1. C3H20N4O10 (Fmm2): r²SCAN+rVV10 effective mass of electrons 0.63 m_0
2. SnAs4Se7 (P-3m1), +2.4% [11-20] uniaxial strain: rev-vdW-DF2 (remark: doubtful: the gap is so narrow that the bands may be crossed or inverted) theoretical band gap 0.03 eV
3. SrPdO3 (P63/mmc): SevenNet-0 (machine-learned potential) mean atomic volume 13.8 Å3/atom
4. Mg3Nb2O8 (C2/m), -3% uniaxial strain along [100]: DFT (r2SCAN) median optical transition energy 8.760 eV, energy relative to the unstrained structure 5.276 meV/atom, axial stress under uniaxial loading (tensile positive) -4.566 GPa
5. CuMo7 (P4/mmm): DFT (r2SCAN) ρ 9.950 g/cc, mean nearest-neighbor separation 2.702 angstrom, a-axis lattice constant 4.425 angstrom, unit-cell edge length c 6.265 angstrom, average nearest-neighbor distance at the 8-coordinate Cu site 2.730 angstrom
6. SiO2 (Ia-3d), (111) plane strained biaxially by +0.75%: hybrid DFT (HSE06) theoretical direct band gap 7.388 eV [measured: unstrained SiO2 (P42/mnm): optical gap = 8.75 eV (single crystal, 290 K, optical absorption threshold)]
7. Rh5Cu3 (Cmmm): hybrid DFT (HSE06) theoretical band gap 0.00 eV
8. ScGe2SbTe5 (P3m1), at 2 gigapascals: r²SCAN+rVV10 mean atomic volume 27.9 Å3/atom
9. KBiSn2O6 (R3), at the lattice parameters of KBiTi2O6: DFT (r2SCAN) median optical transition energy 8.204 eV
10. In4Al3P6Sb (R3m): vdW-DF-cx (remark: doubtful: it includes the strain energy of another functional's geometry) heat of formation -0.28 eV atom⁻¹
11. VO (F-43m): N12 (remark: not the ground state) magnetic moment per atom 0.90 μB per atom
12. LaAuSbBi (Pmm2), -1% [001] uniaxial strain: DFT (PBEsol) electronic density of states near the Fermi level (within about 0.2 eV) 0.364 states/eV per atom, energy relative to the unstrained structure 0.393 meV/atom, axial stress under uniaxial loading (tensile positive) -0.479 GPa